r2SCAN+D3 gives SrIn2As2 (space group P63/mmc) a heat of formation of -0.81 eV atom⁻¹.

optB86b-vdW gives CdCl2-type NiI2 a lattice constant a of 3.920 angstrom and a cell parameter along the c axis of 19.027 angstrom. Measurements on NiI2 (R-3m) find a = 3.892 Å (CdCl2 type).

r2SCANh predicts that chalcostibite CuSbS2 (space group Pnma) has a highest Γ-point phonon frequency including LO-TO splitting of 360 cm^-1.

GGA-PBEsol gives CaZn2P2 (space group P-3m1) a lattice constant a of 3.984 angstrom and a cell parameter along the c axis of 6.719 angstrom. In experiments on CaZn2P2 (P-3m1), a = 4.038, c = 6.836 Å (trigonal P-3m1 Zintl phase, powder X-ray diffraction refinement).

revPBE+D3 predicts that B4C (space group Cm) has a high-frequency dielectric constant of 7.07.

r2SCAN+U predicts that CeWO4Cl (space group Pc) has a heat of formation of -2.82 eV atom⁻¹.

HSE06+D3 predicts that rock-salt ThN (space group Fm-3m) has a lattice constant a of 5.093 angstrom. Experimentally, it has a = 5.167 Å (rocksalt).

HSE gives gamma-CsPbI3 a lattice constant a of 9.060 angstrom, a cell length b of 12.573 angstrom and a cell parameter along the c axis of 8.672 angstrom. Measurements on CsPbI3 (Pnma) find a = 10.45, b = 4.796, c = 17.76 Å (single crystal, 295 K, single-crystal X-ray diffraction, on the paper's own axes).

GGA-PBEsol gives goslarite (ZnSO4·7H2O) a C33 of 39.9 GPa, a C44 of 13.1 GPa and a C66 of 19.9 GPa.

LAK gives orthorhombic NiSi (space group Pnma) a bulk modulus B_0 of 165 GPa. Measurements on it find a bulk modulus of 165 GPa (powder, 300 K, synchrotron X-ray diffraction in a diamond anvil cell).

PBE0 predicts that CaTaO2N (space group Pmc21) has a heat of formation of -2.51 eV atom⁻¹.

revPBE+D3 predicts that alpha-InCl (space group P213) has a volume of 28.8 Å³ per atom. Experimentally, it has a volume of 29.56 Å³/atom (diffraction).

r2SCAN+rVV10 predicts that L10 MnPt (remark: in its own antiferromagnetic order) has a magnetic moment per atom of 0.00 Bohr magnetons per atom.

G0W0 and the Bethe-Salpeter equation, for the lowest exciton, which may be dark or indirect gives Ba3Ho2P4S16 (space group Pbcn) (with r2SCAN cell and atomic positions) (remark: 4f levels left out) a calculated optical bandgap of 3.76 eV.

LAK gives D023 ZrAl3 a volume of 17.5 Å³ per atom. Experiment gives it a volume of 17.28 Å³/atom (diffraction).

r2SCAN+D4 predicts that C15 ZrCo2 (space group Fd-3m) has a m_spin(Zr) of 0.34 μ_B and a m_spin(Co) of 1.38 μ_B.

BLYP gives monoclinic CuF2 (space group P21/c) a m_spin(Cu) of 0.62 μ_B. In experiments on CuF2 (P21/c), the ordered moment is 0.75 μB (monoclinic distorted rutile, for Cu, neutron powder diffraction).

rVV10 predicts that periclase (MgO) has a heat of formation of -2.92 eV atom⁻¹. Experimentally, MgO (Fm-3m) has a formation enthalpy of -601.5 kJ/mol (periclase, 298 K, assessed for consistency with phase equilibria).

revTPSS predicts that Cd12Ge17B8O58 (space group P-4) has a heat of formation of -1.71 eV atom⁻¹.

RPBE gives gillespite (BaFeSi4O10) a m_spin(Fe) of 3.36 μ_B.

PET-OMat (a learned potential that was trained on PBE), at its own relaxed structure and not DFT's gives A15 V3Ir (space group Pm-3n) a heat of formation of -0.50 eV atom⁻¹.

PBE+U gives cubic perovskite KMnF3 (space group Pm-3m) a m_spin(Mn) of 4.25 μ_B. Experiment gives KMnF3 (Pm-3m) an ordered moment of 5.1 μB (perovskite, for Mn, neutron diffraction).

rev-vdW-DF2 gives marcasite-type OsSb2 a volume of 21.8 Å³ per atom. Measurements on it find a volume of 21.24 Å³/atom (298 K, diffraction).

revTPSS predicts that cryolite-type K3YF6 (space group P21/c) (remark: without LO-TO splitting) has a top zone-centre optical mode of 447 cm^-1.